Computed values

[vdW-DF3-opt2] double perovskite Cs2TlAgBr6: volume = 34.0 Å³ per atom
[revTPSS] rock-salt SrS [Fm-3m]: volume = 27.6 Å³ per atom [expt.: volume = 27.27 Å³/atom (diffraction)]
[r2SCAN+D3] ZrTe3O8 [Ia-3]: lattice constant a = 11.269 Å [expt.: a = 11.308 Å (293 K, diffraction)]
[PBE0] Pb2O3 [P2_1/c]: theoretical band gap = 2.77 eV
[PBE0] LiNbO3-type LiTaO3, at the r2SCAN geometry: theoretical band gap = 6.19 eV [expt.: band gap = 4.5 eV (UV absorption edge)]
[HSEsol] ordoñezite (ZnSb2O6): volume = 11.0 Å³ per atom [expt.: volume = 11.19 Å³/atom (diffraction)]
[LDA] zinc-blende GaP [F-43m]: static dielectric constant = 12.5 [expt.: static permittivity = 11 (zincblende, 300 K)]
[r2SCAN+D3] zinc-blende InP (remark: without LO-TO splitting): highest zone-center phonon frequency = 301 cm⁻¹ [expt.: highest zone-centre phonon = 306.9 cm⁻¹ (zinc blende (B3), confocal micro-Raman)]
[PBE] KSb5S8 [Pc]: formation energy = -0.40 eV per atom
[optB88-vdW] ZnBr2 [I4_1/acd]: lattice constant a = 11.238 Å, lattice constant c = 22.064 Å [expt.: a = 11.389, c = 21.773 Å (diffraction)]
[LC-ωPBE] defect chalcopyrite CdGa2S4 [I-4], on the r2SCAN structure: theoretical band gap = 8.27 eV [expt.: band gap = 3.44 eV]
[r2SCAN+U] gillespite I (BaFeSi4O10): bulk modulus = 89 GPa [expt.: bulk modulus = 62 GPa (gillespite I (tetragonal), single crystal, isothermal, static compression)]
[revPBE+D3] BiTeI [P3m1]: electronic permittivity = 13.5 [expt.: electronic permittivity = 19 (in the basal plane)]
[vdW-DF-cx] rock-salt ThC [Fm-3m]: formation energy = -0.36 eV per atom [expt.: formation enthalpy = -123.8 kJ/mol, or -0.6418 eV/atom (298 K, standard enthalpy of formation)]
[LC-ωPBE] SrMgF4 [P21], on the r2SCAN structure: theoretical band gap = 14.80 eV
[r2SCANh] BaSO4 [Pnma]: theoretical least direct gap = 8.04 eV
[vdW-DF2] perite PbBiO2Cl: theoretical band gap = 2.15 eV [expt.: optical gap = 2.45 eV (at an unstated temperature, by diffuse reflectance, on a powder)]
[revPBE] trigonal Se [P3_221] (remark: it relaxed far from the starting structure): volume = 63.6 Å³ per atom [expt.: volume = 27.10 Å³/atom (diffraction)]
[vdW-DF2] CuAl2-type FeGe2: volume = 16.3 Å³ per atom
[r2SCAN+D3] Cs2ZnGe3S8 [P21/c] (remark: it relaxed far from the starting structure): lattice constant a = 7.263 Å, lattice constant b = 16.979 Å, lattice constant c = 15.250 Å, cell angle β = 125.58 degrees
[BLYP] spinel MnFe2O4 [Fd-3m]: spin moment of Mn = 3.09 μB, spin moment of Fe = 3.60 μB [expt.: ordered moment = 4.6 μB (spinel, for Mn, 4.2 K, tetrahedral A site, neutron diffraction), ordered moment = 4.6 μB (spinel, for Fe, 4.2 K, octahedral B site, neutron diffraction)]
[r2SCAN0] Hg3AsS4Br [P6_3mc], at the r2SCAN geometry: theoretical least direct gap = 3.48 eV
[revPBE+D3] AlB2-type TaB2 [P6/mmm]: longitudinal speed of sound = 7.02 km/s, transverse speed of sound = 4.20 km/s, Debye temperature = 666 K [expt.: Debye temperature = 545 K]
[PBE] rock-salt LaS (remark: the same as its TO mode, since it is a metal in this method): LO phonon at Γ = 252 cm⁻¹
[RPA] FeB-type HfSi, at the r2SCAN geometry: formation energy = -0.74 eV per atom [expt.: formation enthalpy = -142 kJ/mol (298 K)]
[BEEF-vdW] orthorhombic BaBr2: volume = 36.4 Å³ per atom [expt.: volume = 33.90 Å³/atom (diffraction)]
[PBE] LaB6 [Pm-3m]: bulk modulus = 175 GPa [expt.: bulk modulus = 164 GPa (CaB6 type)]
[optB88-vdW] KEuSiS4 [P2_1]: spin moment of Eu = 6.39 μB
[r²SCAN] KSi2P3 [C2/c]: volume = 22.6 Å³ per atom [expt.: volume = 22.44 Å³/atom (296 K, diffraction)]
[revTPSS] B1 CaTe: elastic constant C33 = 87.7 GPa, elastic constant C44 = 18.8 GPa, elastic constant C66 = 18.8 GPa
[PBEsol] Ti2CS [P63/mmc]: bulk modulus = 197 GPa [expt.: bulk modulus = 191 GPa (powder, synchrotron X-ray diffraction in a diamond anvil cell to 47 GPa)]
[HSE06+D3] BaAl4Se7 [Pc]: formation energy = -1.26 eV per atom